Q: What does rSCAN give for V5Ir (Cmmm, #65) (P = 8 GPa)?
A: The reflectance at 589 nm is 63.14 %, the refractive index at 589 nm is 3.462, the extinction coefficient at 589 nm is 4.202, the refractive index at 193 nm is 1.060 and the extinction coefficient at 193 nm is 2.627.

Q: What does SOGGA give for tetragonal PtS?
A: The volume is 18.1 Å³/atom.
In the lab, PtS (P42/mmc) shows a volume of 18.36 Å³/atom (diffraction).

Q: What does r2SCAN+SOC give for HfWAg (P4/nmm, #129)?
A: The density of states within about 0.2 eV of the Fermi level is 0.445 states/eV per atom.

Task: estimate the GGA-PBEsol result for Ag2SiS2Se (Imm2, #44).
Answer: density 4.911 g/cm³, mean distance to the nearest neighbour 2.274 Å, lattice constant a 3.805 Å, lattice constant b 11.56 Å, lattice constant c 5.948 Å and mean distance from the Ag site to its 4 nearest neighbours 2.522 Å

Task: estimate the LDA result for TeO2 (C2/c).
Answer: calculated smallest direct gap 3.521 eV
Experiment gives TeO2 (alpha-TeO2 (paratellurite), P41212) a smallest direct gap of 3.79 eV (powder, diffuse reflectance spectroscopy).

Task: estimate the GGA-PBEsol result for Ga3B3As4Sb2 (P3m1, #156).
Answer: volume 19.6 Å³/atom

Q: What does LDA give for C7H6ClNO2 (P-1, #2) (P = 6 GPa) (remark: doubtful)?
A: The mean electron effective mass is 1.52 m_e.

Q: What does r²SCAN give for MgZn5Se6 (R3, #146)?
A: The density is 4.897 g/cm³, the mean distance to the nearest neighbour is 2.462 Å, the lattice constant a is 6.989 Å, the lattice constant c is 19.84 Å and the mean distance from the Zn site to its 4 nearest neighbours is 2.460 Å.

Q: What does GGA-PBEsol give for ZnSiO3 (Pnma, #62) (in the ZnGeO3 lattice)?
A: The hole mass (harmonic mean over directions) is 1.962 m_e and the median energy of the optical transitions is 9.731 eV.

Q: What does PBEsol+DMFT give for TiTaFePt (F-43m, #216)?
A: The calculated band gap is 0.00 eV.

Q: What does MACE-MPA-0+D3(BJ) (machine-learned potential) give for Ba3SiSe (Imma, #74)?
A: The bulk modulus is 29 GPa.

Task: estimate the HSEsol result for ordered PbCuCrTe0.5S2.5 (Pm, #6).
Answer: largest spin moment on one atom 3.074 μB

Q: What does GGA-PBEsol give for ordered Cd0.2Zn0.8Se (I-4m2, #119)?
A: The mean electron effective mass is 0.08 m_e.

Q: What does HSE12s give for YNi4Si6 (I-42m)?
A: The density of states within about 0.4 eV of the Fermi level is 0.287 states/eV per atom.

Q: What does GGA-PBEsol give for ordered Cd0.2Hg0.6Mg0.2Se (C222_1, #20)?
A: The energy relative to the Imm2 order is 1.295 meV/atom.

Q: What does HSE give for Pb3CdSe4 (P4/mmm, #123) (biaxial ε∥ = +1%, (100) plane)?
A: The calculated smallest direct gap is 0.847 eV.

Q: What does GGA-PBEsol give for Sr4Bi2O (I4mm, #107)?
A: The calculated smallest direct gap is 0.956 eV.

Q: What does WC give for HgGaC4N4S4 (I-4, #82)?
A: The density of states within about 0.4 eV of the Fermi level is 0.194 states/eV per atom.

Task: estimate the CAM-B3LYP+SOC result for NaLuTe2 (R-3m, #166).
Answer: volume 31.2 Å³/atom

Q: What does HSE give for SnZnSe2 (P6_3mc, #186) (remark: doubtful: it includes the strain energy of another functional's geometry)?
A: The formation energy is -0.49 eV/atom.

Task: estimate the BEEF-vdW result for InZr4TiN4 (Cm, #8) (remark: doubtful: it includes the strain energy of another functional's geometry).
Answer: formation energy -0.79 eV/atom

Task: estimate the rMS-RPBEl result for Hf2Ga2C (R-3m, #166).
Answer: volume 17.4 Å³/atom

Task: estimate the GGA-PBEsol result for BiNbO4 (P2/c, #13).
Answer: elastic Debye temperature 381.9 K

Q: What does GGA-PBEsol give for Au3Ge (Pm-3m) (remark: without LO-TO splitting)?
A: The highest zone-center phonon frequency is 129 cm-1.